DFT results

## trigonal Ga3NPSb (P3m1), +0.75% shear strain between [0001] and [11-20]
PET-OMat-S (machine-learned potential) results
lowest optical phonon frequency at Γ (imaginary shown as negative): 43.43 1/cm

## LaYAuGe (Amm2)
r2SCAN meta-GGA results
mean atomic volume: 26.0 Å3/atom

## rhombohedral AlCdSbSe (R3m)
HSE06 hybrid DFT results
D_calc: 4.862 g/cc
mean nearest-neighbour (NN) spacing: 2.555 angstrom
cell parameter a: 4.352 angstrom
length of lattice vector c: 21.25 angstrom
average Al-site bond length (4 nearest neighbors): 2.600 angstrom

## trigonal ZnI2 (zinc iodide) (P-3m1)
DFT-LDA results
remark: without LO-TO splitting
ω_max(Γ): 164 1/cm

## monoclinic AlGa2InSb2As2 (Cm), -1% uniaxial strain along [001]
HSE06 hybrid DFT results
calculated Eg: 0.92 eV

## orthorhombic Al3Rh (Pmmn)
MS-B86bl results
density of states N(E) averaged over approximately EF ± 0.2 eV: 0.116 states/eV per atom

## trigonal TiZrGeS6 (P3m1)
rVV10 results
lowest optical phonon frequency at Γ (imaginary shown as negative): 26.82 1/cm

## T′-La2CuO4 (I4/mmm), -0.75% biaxial strain in the (100) plane
DFT-LDA results
mean atomic volume: 13.7 Å3/atom
experiment: unstrained La2CuO4 (Cmce): volume 13.58 Å³/atom (diffraction)

## orthorhombic GaCrIr2O8 (Immm)
r2SCAN meta-GGA results
density of states N(E) averaged over approximately EF ± 0.4 eV: 0.353 states/eV per atom
DOS spin polarization near EF: -4.69 %
maximum zone-centre vibrational frequency of the computational cell: 775.5 1/cm
maximum local spin moment: 2.179 Bohr magnetons
excess enthalpy over a mechanical mixture of Cmmm IrGaO4 and Cmmm IrCrO4: -5.528 meV atom⁻¹

## monoclinic Ga2Al3Sb2As3 (Cm), +1% biaxial strain in the (001) plane
HISS results
mean atomic volume: 25.2 Å3/atom

## monoclinic AlSbAs2 (Cm)
HSE06 hybrid DFT results
density of states N(E) averaged over approximately EF ± 0.2 eV: 0.174 states/eV per atom

## tetragonal Cu3Zr2 (P4/nmm)
GGA-PBEsol results
density of states N(E) averaged over approximately EF ± 0.2 eV: 0.551 states/eV per atom
G_Hill: 47.00 GPa
isotropic Young's modulus in the Voigt–Reuss–Hill (VRH) scheme: 126.3 GPa
c11: 161.3 GPa
c12: 116.3 GPa
c13: 118.3 GPa
experiment: Cu3Zr2 (amorphous): Young's modulus 76 GPa (metallic glass)

## orthorhombic Zn2Cd2S3Se (Cmm2)
GGA-PBEsol results
vt (polycrystal): 2.184 km s⁻¹
Debye temperature derived from elastic moduli: 258.4 K

## ZrRhAl2 (P4/mmm)
SCAN+rVV10 results
mean atomic volume: 16.1 Å3/atom

## Ti2Ni3 (C2/m)
r2SCAN meta-GGA results
mean atomic volume: 12.5 Å3/atom

## CsCl-type VFe, -3% biaxial strain in the (001) plane
PET-OMat-S (machine-learned potential) results
mean atomic volume: 11.7 Å3/atom
experiment: unstrained VFe (Pm-3m): volume 12.32 Å³/atom (diffraction)

## Al2CO (R-3m), +1.5% biaxial strain in the (10-10) plane
PET-OMat-S (machine-learned potential) results
average κL at 300 K: 8.335 W/(m K)
phonon thermal conductivity perpendicular to the c-axis at 300 K: 9.044 W/(m K)
κL along the c axis at 300 K: 6.918 W/(m K)
mean phonon thermal conductivity κph at 300 K, excluding phonon-isotope scattering: 8.343 W/(m K)

## cubic MoBaO3, -1% uniaxial strain along [111]
SG4 results
mean atomic volume: 12.8 Å3/atom

## tetragonal Ru2GeSn (P4/mmm)
r2SCAN+rVV10 results
calculated Eg: 0.00 eV

## tetragonal Ga2AlPBi2 (I-4m2)
OFR2 results
density of states N(E) averaged over approximately EF ± 0.2 eV: 0.030 states/eV per atom

## monoclinic IrNa4O4 (C2/m)
vdW-DF-C09 results
maximum local spin moment: 1.572 Bohr magnetons

## rhombohedral ZnCd4SSe4 (R3m)
PBE0 results
calculated Eg: 2.23 eV

## chalcopyrite BeSiN2 (I-42d)
GGA-PBEsol results
lowest optical phonon frequency at Γ (imaginary shown as negative): 429.1 1/cm
average κL at 300 K: 188.1 W/(m K)
phonon thermal conductivity perpendicular to the c-axis at 300 K: 177.9 W/(m K)
κL along the c axis at 300 K: 208.4 W/(m K)
mean phonon thermal conductivity κph at 300 K, excluding phonon-isotope scattering: 197.1 W/(m K)

## orthorhombic InSc3O (Pmmm)
GGA-PBEsol results
ΔHf: -1.50 eV/atom

## hexagonal Al2PdPtZr2 (P-6m2)
PBEsol+DMFT results
largest screened d-shell local moment in the paramagnetic phase: 0.000 Bohr magnetons
maximum short-time (τ = 0) d-shell moment: 0.770 Bohr magnetons
quasiparticle mass enhancement: 1.003

## tetragonal Ir2Mo5Ta (P-4m2)
r2SCAN meta-GGA results
mean atomic volume: 15.6 Å3/atom

## cubic InMnCo2 (Fm-3m)
HSE06 hybrid DFT results
remark: doubtful; without LO-TO splitting
ω_max(Γ): 220 1/cm

## scheelite-type barium molybdate (I4_1/a), +1.5% biaxial strain in the (001) plane
GGA-PBEsol results
lowest optical phonon frequency at Γ (imaginary shown as negative): 77.97 1/cm
average ε∞: 3.639
static refractive index n(0) averaged over directions: 1.908
linear birefringence (e-ray index minus o-ray index): -0.005

## orthorhombic Ga4NP3 (Amm2)
GGA-PBEsol results
calculated Eg: 0.00 eV

## monoclinic GaLi3P2O8 (C2/m)
r2SCAN meta-GGA results
mean atomic volume: 9.4 Å3/atom

## tetragonal SrCs2Cl4 (I4/mmm)
HLE16 results
electron effective mass m*: 0.71 m_e

## tetragonal NbAsP (P4/nmm)
GGA-PBEsol results
c33: 299.3 GPa
c44: 83.99 GPa
ħω_p (directional average): 4.730 eV
basal-plane Drude plasma energy ħω_p: 5.160 eV
Drude plasma energy ħω_p along the c axis: 3.724 eV
product of resistivity and electron mean free path, averaged over directions: 12.88 10⁻¹⁶ Ω m²